First-principles data

At the r²SCAN+rVV10 level, K2PbBe2F8 (space group #166) shows an incompressibility of 55 GPa.
According to r²SCAN, Lu6MoSb2 (space group #189) has an average volume per atom of 25.9 Å³ per atom. As measured, Lu6MoSb2 (P-62m) has a volume of 25.83 Å³/atom (diffraction).
At the HSE level, Y2O2Se (yttrium oxyselenide) (space group #164) shows a calculated minimum direct band gap of 3.38 eV, a calculated band-gap energy (incl. SOC) of 2.99 eV, a density ρ of 5.58 g/cm3 and a decomposition energy (negative if stable) of -79 meV atom⁻¹.
According to Boltzmann equation in r²SCAN, with Na's mass set to 6.9, jadeite (NaAlSi2O6) (space group #15) (temperature: 300, mass of: Na, mass: 6.9) has a relative coherence contribution to the lattice thermal conductivity at 300 K (BTE, r2SCAN, one element's mass changed) of 5.00 %, a four-phonon contribution to the total scattering rate of heat-carrying phonons at 300 K with one element's mass modified (BTE, r2SCAN) of 6.0 %, a phonon MFP at 50% κ_L accumulation at 300 K from the r2SCAN BTE with the atomic mass of one element modified of 44.5 nm, a BTE-calculated LTC along the a axis at 300 K using r2SCAN with one element assigned a different mass of 11.40 W/m-K, a r2SCAN lattice thermal conductivity κ_lat in the b direction at 300 K from the Boltzmann transport equation with one element's mass altered of 10.70 W/m-K and a lattice thermal conductivity along the c axis at 300 K (BTE, r2SCAN, one element's mass modified) of 17.28 W/m-K.